zincblende zinc telluride / vdW-DF-cx / single-crystal elastic constant C33: 67.8 GPa / single-crystal elastic constant C44: 30.9 GPa / single-crystal elastic constant C66: 30.9 GPa; vs experiment: C44 31.2 GPa (300 K)
AuI (gold(I) iodide) in No. 138 / DFT (PBE) / volume per atom: 39 Å³/atom; vs experiment: volume 32.48 Å³/atom (diffraction)
beta-lead fluoride / PBE+D3 / TO phonon frequency at Γ: 106 1/cm; vs experiment: zone-centre TO phonon 103 cm⁻¹ (fluorite, F1u mode, infrared)
Li<sub>2</sub>GeO<sub>3</sub> (lithium metagermanate) in No. 36 / vdW-DF-cx / calculated direct gap E<sub>g</sub>^dir: 3.82 eV; vs experiment: optical gap 6.0 eV
MoOCl<sub>2</sub> (molybdenum oxydichloride) in No. 12 / BLYP (remark: it relaxed far from the starting structure) / volume per atom: 35 Å³/atom
beryllonite (sodium beryllium phosphate) in No. 14 / revPBE / ε<sub>s</sub>: 8
NaYbS<sub>2</sub> in No. 166 / optB88-vdW / lattice constant a: 3.944 Å / unit cell dimension c: 19.672 Å; vs experiment: a = 3.91, c = 20 Å (diffraction)
face-centered cubic rhodium, r²SCAN-relaxed geometry / RPA / bulk modulus: 270 GPa; vs experiment: bulk modulus 270.4 GPa (measurement temperature between 1 and 300 K)
demicheleite-(I) (BiSI) in Pnma / RPBE (remark: it relaxed far from the starting structure) / lattice constant a: 11.312 Å / b lattice parameter: 4.337 Å / unit cell dimension c: 12.203 Å; vs experiment: a = 8.513, b = 4.176, c = 10.262 Å (powder X-ray diffraction, on the paper's own axes)
Rb<sub>3</sub>Sb<sub>2</sub>Br<sub>9</sub> in No. 164 / r2SCAN meta-GGA / energy of cohesion: 2.66 eV atom⁻¹
cotunnite-type barium hydride / PBE0 / calculated E<sub>g</sub>: 4.5 eV
AlB2-type ZrB2 in P6/mmm / BEEF-vdW / effective isotropic shear modulus μ: 233 GPa / tensile modulus (isotropic): 528 GPa / effective isotropic Poisson ratio: 0.134 / single-crystal elastic constant C11: 565 GPa / single-crystal elastic constant C12: 56.8 GPa / single-crystal elastic constant C13: 124 GPa; vs experiment: shear modulus 225 GPa (298 K, common value for TiB2, ZrB2 and HfB2), Young's modulus 489 GPa, Poisson's ratio 0.11 (polycrystal), C11 567.8 GPa (single crystal, 300 K), C12 56.9 GPa (single crystal, 300 K), C13 121 GPa (hexagonal)
orthorhombic BaZn<sub>2</sub>As<sub>2</sub> / B3LYP / E<sub>form</sub>: -0.8 eV atom⁻¹
parascandolaite (potassium magnesium fluoride) / r²SCAN+D3 / highest Γ-point phonon frequency including LO-TO splitting: 579 1/cm
zincblende gallium antimonide in No. 216 / AM05 / v<sub>L</sub>: 4.07 km s⁻¹ / shear sound velocity: 2.39 km s⁻¹ / Debye temperature T<sub>D</sub>: 256 K; vs experiment: longitudinal speed of sound 4.3 km/s, transverse speed of sound 2.52 km/s, Debye temperature 265 K (bulk value)
monoclinic germanium phosphide, lattice parameters and atomic positions from r2SCAN+rVV10 / LC-ωPBE / calculated E<sub>g</sub>: 5.3 eV; vs experiment: band gap 0.9 eV
LiGaO2 in Pna21, on the r2SCAN structure / QSGW with the vertex / calculated E<sub>g</sub>: 7.3 eV; vs experiment: band gap 5.6 eV (orthorhombic)
sphalerite-type copper(I) fluoride, r²SCAN-relaxed geometry / RPA / energy of cohesion: 2.94 eV atom⁻¹
chalcopyrite copper iron sulfide / MS2 (remark: in its own antiferromagnetic order) / net magnetization: 0.0 μ_B/atom
Sr<sub>2</sub>Si<sub>5</sub>N<sub>8</sub> in No. 31 / DFT (PBEsol) / lattice constant a: 5.704 Å / b lattice parameter: 6.830 Å / unit cell dimension c: 9.340 Å
GdNi in No. 63 / AM05 / volume per atom: 20 Å³/atom; vs experiment: volume 20.66 Å³/atom (diffraction)
AlB2-type lutetium diboride in No. 191 / r²SCAN+D4 / volume per atom: 11 Å³/atom; vs experiment: volume 11.26 Å³/atom (diffraction)
ErSi (erbium monosilicide) in No. 63 / r²SCAN+rVV10 / lattice constant a: 4.207 Å / b lattice parameter: 10.372 Å / unit cell dimension c: 3.786 Å; vs experiment: a = 4.195, b = 10.353, c = 3.779 Å (diffraction, on the paper's own axes)
Co2MnGe in Fm-3m / HSEsol / volume per atom: 11 Å³/atom
KI in Fm-3m, on the r2SCAN+rVV10 structure / HSE06 with spin-orbit coupling / calculated E<sub>g</sub>: 4.7 eV; vs experiment: band gap 6.3 eV (rocksalt, 80 K, direct, Γ15(3/2)-Γ1 interband threshold, optical absorption)
Ga<sub>2</sub>Sn<sub>2</sub>S<sub>5</sub> in No. 33 / HSE06+D3 / volume per atom: 22 Å³/atom; vs experiment: volume 23.33 Å³/atom (diffraction)
CuAlTe<sub>2</sub> (copper aluminum ditelluride) in No. 122 / r²SCAN-L / E<sub>form</sub>: -0.4 eV atom⁻¹
hcp holmium / LAK / effective isotropic shear modulus μ: 31.3 GPa / tensile modulus (isotropic): 76.4 GPa / effective isotropic Poisson ratio: 0.221 / single-crystal elastic constant C11: 89.8 GPa / single-crystal elastic constant C12: 33.2 GPa / single-crystal elastic constant C13: 17.3 GPa; vs experiment: shear modulus 26.3 GPa (hexagonal), Young's modulus 67.1 GPa (hexagonal, 298 K), Poisson's ratio 0.231 (polycrystal, 295 K), C11 76.5 GPa (hexagonal, single crystal, 298 K), C12 24.8 GPa (hcp, single crystal, 300 K), C13 21 GPa (single crystal)
PrNi in Cmcm / r²SCAN+D3 / volume per atom: 22 Å³/atom; vs experiment: volume 22.06 Å³/atom (diffraction)
Ba3MgTa2O9 in P-3m1 / BLYP / ε<sub>s</sub>: 40; vs experiment: static permittivity 24 (ceramic, microwave frequency)
Rb<sub>4</sub>Ge(P<sub>2</sub>Se<sub>6</sub>)<sub>2</sub> in No. 29 / HSE06 hybrid DFT / calculated E<sub>g</sub>: 2.5 eV; vs experiment: Rb4Ge(P2Se6)2 (orthorhombic): band gap 2.0 eV
HgCl<sub>2</sub> (mercuric chloride) in No. 62 / r2SCAN meta-GGA / lattice constant a: 12.900 Å / b lattice parameter: 5.973 Å / unit cell dimension c: 4.385 Å; vs experiment: a = 12.735, b = 5.963, c = 4.325 Å (diffraction, on the paper's own axes)